Calculated properties

r2SCAN shifted to the HSE06 gap predicts that K2SeO4 [Fddd] has a refractive index along the a axis at 589 nm of 1.57, a refractive index for 589 nm light polarised parallel to the b-axis of 1.58 and a refractive index along the c axis at 589 nm of 1.56. Experiment gives K2SeO4 (Pnma) a refractive index of 1.545 (at 589 nm, greatest principal value) and a refractive index of 1.535 (at 589 nm, least principal value).
r2SCAN+rVV10 shifted to the HSE06 gap gives cesium lanthanum neodymium selenide (Cs₃LaNd₂Se₆) [C2/m] a refractive index n for 589 nm light polarised normal to (001) of 2.34, a refractive index for 589 nm light polarised parallel to the b-axis of 2.46 and a refractive index along the a axis at 589 nm of 2.46.
r2SCAN shifted to the HSE06 gap gives barium bismuth oxide (BaBi₂O₆) [P-31m] an ordinary-ray index of refraction at a wavelength of 589 nm of 2.10 and a refractive index along the c axis at 589 nm of 2.03.
r2SCAN+U shifted to the HSE06 gap gives bismuth zinc chromium oxide (Bi₂ZnCrO₆) [Cm] a n at 589 nm along the indicatrix axis 26° from the crystallographic c axis of 2.44, a refractive index for 589 nm light polarised parallel to the b-axis of 2.46 and a refractive index for 589 nm light polarised at an angle of 12° to the a-axis of 2.60.
r2SCAN+rVV10 shifted to the HSE06 gap gives P₄S₁₂U [I4₁/a] an ordinary-ray index of refraction at a wavelength of 589 nm of 2.25 and a refractive index along the c axis at 589 nm of 2.49.
r2SCAN+U+rVV10 shifted to the HSE06 gap gives cesium thallium manganese chloride (CsTlMn₂Cl₆) [C2/c] a RI at 589 nm (close to the ab-plane normal) of 1.78, a refractive index for 589 nm light polarised parallel to the b-axis of 1.79 and a refractive index for 589 nm light polarised at an angle of 4° to the a-axis of 1.81.
r2SCAN+rVV10 shifted to the HSE06 gap gives K3Bi3US8 [R-3m] an ordinary-ray index of refraction at a wavelength of 589 nm of 2.65 and a refractive index along the c axis at 589 nm of 2.35.
r2SCAN shifted to the HSE06 gap+SOC gives Ba₂Bi₂O₂Te₃ [C2/m] a n at 589 nm along the indicatrix axis 5° from the crystallographic c axis of 2.73, a refractive index for 589 nm light polarised parallel to the b-axis of 4.32 and a n(589 nm) nearly ⊥ bc of 5.84.
r2SCAN shifted to the HSE06 gap predicts that CsAg2AlF6 [R-3] has an ordinary-ray index of refraction at a wavelength of 589 nm of 1.55 and a refractive index along the c axis at 589 nm of 1.54.
r2SCAN+rVV10 shifted to the HSE06 gap gives C₁₈H₁₂Cl₃OP [P-1] a RI at 589 nm (vibration direction 45° from b) of 1.81, a n at 589 nm along the indicatrix axis 37° from the crystallographic c axis of 1.88 and a refractive index for 589 nm light polarised at an angle of 8° to the a-axis of 1.93.
r2SCAN+rVV10 shifted to the HSE06 gap gives C₁₄H₁₀F₂N₂O₂ [P2₁/c] a n at 589 nm along the indicatrix axis 38° from the crystallographic c axis of 1.64, a refractive index for 589 nm light polarised at an angle of 41° to the a-axis of 1.96 and a refractive index for 589 nm light polarised parallel to the b-axis of 2.01.
r2SCAN shifted to the HSE06 gap predicts that copper gold fluoride (CuAuF₆) [P2₁/c] has a refractive index for 589 nm light polarised parallel to the b-axis of 1.79, a RI at 589 nm (close to the ab-plane normal) of 1.73 and a refractive index for 589 nm light polarised at an angle of 10° to the a-axis of 1.77.